Compound  Symmetry  System  Functional  Remark  Result  lab value
tetragonal ordered Si0.5Sn0.5  P4_322, #95  -  HSE  -  volume 26.8 Å³ per atom  -
tetragonal BaLa4 intermetallic  I4/mmm, #139  -  GGA-PBEsol  -  lowest optical phonon at the zone centre (negative if imaginary) 39.64 cm⁻¹  -
orthorhombic YTaN2O(100) surface  Pnma, #62  11.4 Å thin film  HSE  -  theoretical smallest direct gap 3.232 eV  bulk YTaN2O (alloy, Pnma): band gap = 2.1 eV (diffuse reflectance)
triclinic yttrium copper oxide Y3CuO6  P-1, #2  lutetium on the yttrium site (6-fold site), substitution level 1/9  vdW-DF2  -  theoretical widest gap near the Fermi level 3.030 eV; theoretical gap between filled and empty levels 0.696 eV  -
HgPF6Br  -  indium on the mercury site in a sheet, doped with 25% indium  SG4  doubtful  work function 7.41 eV  -
hexagonal La3Rh2CuIn3 intermetallic  P-62m, #189  (10-10) surface plane, 6.5 Å thin film  HSE  -  work function 2.67 eV  -
hexagonal Hf4InC2As  P-6m2, #187  neutral indium self-interstitial, 32 atoms per supercell  HISS  -  density of states within about 0.4 eV of the Fermi level 0.178 states/eV per atom  -
monoclinic ordered Mg0.5Hg0.5PbSSe  P2/m, #10  -  GGA-PBEsol  -  density 7.540 g/cm³; lattice constant a 6.960 Å; lattice constant b 4.103 Å; lattice constant c 6.987 Å; β of the conventional cell 108.1 °; mean distance from Mg to its 6 nearest neighbours 2.737 Å  -